First-principles data

When CrMn3Ge4 (chromium manganese germanide) (space group R3, rhombohedral) (-3.6% [0001] uniaxial strain) is calculated with r²SCAN, the net magnetic moment μ is 1.12 Bohr magnetons per atom. When Zr2CrSi6 (zirconium chromium silicide) (space group C222, orthorhombic) (at the lattice parameters of Ti2CrSi6) is calculated with PBE (remark: doubtful: the average over energy may be far from the value at the Fermi level itself, and can even change the other way), the average DOS within approximately ±0.2 eV of the Fermi level is 0.323 states/eV per atom. We ran PBEsol on GaAlO3 (space group Cm) (at 6 GPa) (remark: doubtful) and found that its directional harmonic mean hole mass ⟨1/mh*⟩⁻¹ is 3.211 m0. We ran MACE-MPA-0+D3(BJ) (machine-learned potential) on InGa3S4 (indium gallium sulfide) (space group P3m1, trigonal) (-1.5% [1-100] uniaxial strain) and found that its strain energy is 1.451 meV/atom and its uniaxial stress (+ tensile, − compressive) is -1.367 GPa. In the lab, MgTiO3 (R-3) shows a volume of 10.26 Å³/atom (diffraction). When MgTiO3 (magnesium titanium oxide) (space group C2/m, monoclinic) is calculated with SevenNet-0 (machine-learned potential), the atomic volume is 11.9 Å3/atom. Measurements on ReGe2 (phase not stated) find a formation enthalpy of -8.37 kJ/mol (vapor-tension measurements). We ran PET-MAD-S 1.6 (machine-learned potential) on ReGe2 (rhenium germanide) (space group I4/mmm, tetragonal) and found that its E_form is 0.29 eV/atom. When Li6GeWS8 (space group P-42m, tetragonal) is calculated with HSE06 (remark: doubtful: the step to a band edge, which was taken from another method's bands, may not hold here), the theoretical band-gap energy is 0.48 eV. We ran PBEsol on AgCuCl2 (space group R-3m) (at 8 GPa) and found that its atomic volume is 16.0 Å3/atom. When Cd6S2SeTe3 (space group Cm) (-1% biaxial strain in the (001) plane) is calculated with LDA, the a-axis lattice constant is 15.92 angstrom, the lattice constant b is 4.298 angstrom, the c-axis length is 10.42 angstrom, the mass density is 5.803 g/cc, the mean nearest-neighbour distance is 2.588 angstrom and the minimum first-shell distance around S is 2.496 angstrom. We ran PBE on Ca2CdGe (space group Fmmm) (+2% uniaxial strain along [001], other dimensions held) and found that its average DOS within approximately ±0.2 eV of the Fermi level is 0.349 states/eV per atom, its strain energy is 1.872 meV/atom and its uniaxial stress (+ tensile, − compressive) is 1.316 GPa. We ran GFN1-xTB (tight binding) on a sheet of W3S4Se2 (-3% uniaxial strain along a shortest lattice vector) and found that its strain energy is 10.39 meV/atom and its 2D uniaxial stress σ (positive in tension) is -3.850 N/m. When RbAu3PI (space group P3m1, trigonal) is calculated with PET-OMat-S (machine-learned potential), the E_form is -0.34 eV/atom.